{"formula": "FeSi2", "sg": "C2/m", "xc": "DFT-r2SCAN", "maximum local moment m_max [Bohr magnetons]": 0.15, "net magnetization [T]": 0.04, "abs((N_↑ − N_↓)/(N_↑ + N_↓)) at EF [%]": 54, "magnetic energy difference ΔE = E_other − EFM (lowest-energy other order) [meV per magnetic atom]": 0.0}
{"formula": "BaNi2TeO6", "sg": "P-31m", "xc": "r2SCAN+U", "magnetization M [μB per atom]": 0.0}
{"formula": "PtAuF6", "sg": "Cmcm", "xc": "DFT-r2SCAN", "ΔEf [eV per atom]": -1.3}
{"formula": "Li2Fe2MoO5", "sg": "Cm", "xc": "r2SCAN+U", "maximum local moment m_max [Bohr magnetons]": 3.70, "net magnetization [T]": 0.00, "abs((N_↑ − N_↓)/(N_↑ + N_↓)) at EF [%]": 0.0, "magnetic energy difference ΔE = E_other − EFM (lowest-energy other order) [meV per magnetic atom]": -120}
{"formula": "D1a WNi4", "xc": "DFT-PBE", "ΔEf [eV per atom]": -0.1}
{"formula": "HfZrCo6B4", "sg": "P6/mmm", "xc": "DFT-r2SCAN", "ΔEf [eV per atom]": -0.5}
{"formula": "LiTl2ScCl6", "sg": "Fm-3m", "xc": "r2SCAN+rVV10", "shear modulus [GPa]": 17.1, "Young's modulus E [GPa]": 44}
{"formula": "CaAgVO4", "sg": "Imma", "xc": "r2SCAN+U", "cell volume per atom [Å3/atom]": 13, "expt.": "CaAgVO4 (Pnma): volume = 13.83 Å³/atom (diffraction)"}
{"formula": "Be2PN3", "sg": "Cmc2_1", "xc": "DFT-PBE", "cell volume per atom [Å3/atom]": 8}
{"formula": "ZnSO2", "sg": "I-42d", "xc": "DFT-PBE", "cell volume per atom [Å3/atom]": 16}
{"formula": "CaPt3B", "sg": "P4mm", "xc": "DFT-r2SCAN", "ΔEf [eV per atom]": -0.8}
{"formula": "bismuth tantalate (BiTaO4)", "sg": "Pnc2", "xc": "r2SCANh", "ΔEf [eV per atom]": -2.4}